Calculated properties

Within GFN1-xTB (tight binding), Ag9Cu in #83 (-1.5% biaxial strain in the (100) plane) is found to have a volume of 18.3 Å³ per atom.

FeMnPtAu5 in #25 was studied in SevenNet-0 (machine-learned potential) (remark: doubtful: it relaxed to a cell whose proportions differ from the given one's by over 8%), where its volume equals 16.6 Å³ per atom.

Sr2Ca2AsBiO in #107 (+1.5% biaxial strain in the (110) plane) was studied in r2SCAN, where its volume equals 27.5 Å³ per atom.

Within PBEsol, Ga3Al2N4P in Cm is found to have a volume of 12.4 Å³ per atom.

Within r2SCAN, Ga3Al3Sb2PAs3 in Cm (+3% uniaxial strain along [100]) is found to have a volume of 24.7 Å³ per atom.

CaMg5InGa in #15 was studied in HSE06 (remark: doubtful: the k-mesh, or the interpolation on it, may be too coarse), where its volume equals 23.9 Å³ per atom.

Within MACE-MPA-0 (machine-learned potential), Ag12Sn2BiP in #139 is found to have a volume of 19.4 Å³ per atom.

fluorite-type PtSn2 in Fm-3m (+0.75% biaxial strain in the (111) plane) was studied in r²SCAN+SOC, where its volume equals 22.8 Å³ per atom. When unstrained PtSn2 (Fm-3m) is measured, the volume is 22.19 Å³/atom (diffraction).

Within r2SCAN, GaSb2Se in #12 (started as C2/m) is found to have a volume of 32.8 Å³ per atom.

Within PET-MAD-S 1.6 (machine-learned potential), In3Ga3Sb5As in #6 is found to have a volume of 32.4 Å³ per atom.

Within PET-OMat-S (machine-learned potential), Ge4Si3C in R3m (-3% biaxial strain in the (11-20) plane) is found to have a volume of 18.7 Å³ per atom.

ordered LaIr2Ge0.5Si1.5 in #115 was studied in r2SCAN, where its volume equals 17.9 Å³ per atom.

La2Ga4Si4ON in P4/mmm was studied in r2SCAN, where its volume equals 18.4 Å³ per atom.

Within HSE06, ordered Ba0.5Ca0.5Mg2P2 in #67 is found to have a volume of 22.7 Å³ per atom.

Within PET-MAD-S 1.6+D3(BJ) (machine-learned potential), Lu8O8H7F in #160 (at 15 GPa) is found to have a volume of 10.6 Å³ per atom.

D019 Fe3Ga (spins parallel) was studied in PBEsol, where its volume equals 11.6 Å³ per atom. Experimentally, Fe3Ga (Pm-3m) has a volume of 12.45 Å³/atom (diffraction).

Within r²SCAN+rVV10, Ca4Ni4Ga in #12 is found to have a volume of 19.9 Å³ per atom.

Ag2NiGeSe4 in #82 (spins alternating (001) planes) was studied in HSE06, where its volume equals 24.7 Å³ per atom.

Within SevenNet-l3i5 (machine-learned potential), Ni5GeSi in #123 is found to have a volume of 11.8 Å³ per atom.

Co2PtPd in #123 (-0.5% uniaxial strain along [001]) was studied in r2SCAN, where its volume equals 13.2 Å³ per atom.

Within r2SCAN, orthorhombic Cu2MnGeSe4 is found to have a volume of 22.3 Å³ per atom.

Within PBEsol, HfZr2CoNi2Al3 in Amm2 (-1% biaxial strain in the (001) plane) is found to have a volume of 15.2 Å³ per atom.

CoNi5Cu4 in P4/mmm was studied in CHGNet 0.3.0 (machine-learned potential), where its volume equals 11.2 Å³ per atom.

Pd2Au3AgIn3 in #189 (at 2.5 GPa) was studied in PBEsol, where its volume equals 17.4 Å³ per atom.

Within r2SCAN, CuNi5Sb2 in #139 is found to have a volume of 12.8 Å³ per atom.

Zn3N2 in R-3c was studied in PBEsol, where its volume equals 11.2 Å³ per atom.

Within PBEsol, WTa2Al8 in #12 (-3% uniaxial strain along [001]) is found to have a volume of 15.3 Å³ per atom.

RbIrS2 in #194 was studied in PBEsol, where its volume equals 20.4 Å³ per atom.

TiCr2TaC2 in P63/mmc was studied in PET-OMat-S (machine-learned potential), where its volume equals 11.5 Å³ per atom.

MgSe2 in C2/c was studied in r²SCAN-L (remark: doubtful), where its volume equals 24.6 Å³ per atom.

fluorite-type AuIn2 (-0.75% uniaxial strain along [111]) was studied in r²SCAN+SOC, where its volume equals 23.4 Å³ per atom. In experiments on unstrained AuIn2 (Fm-3m), the volume is 22.91 Å³/atom (diffraction).

PtNi in #59 was studied in PBEsol, where its volume equals 12.9 Å³ per atom.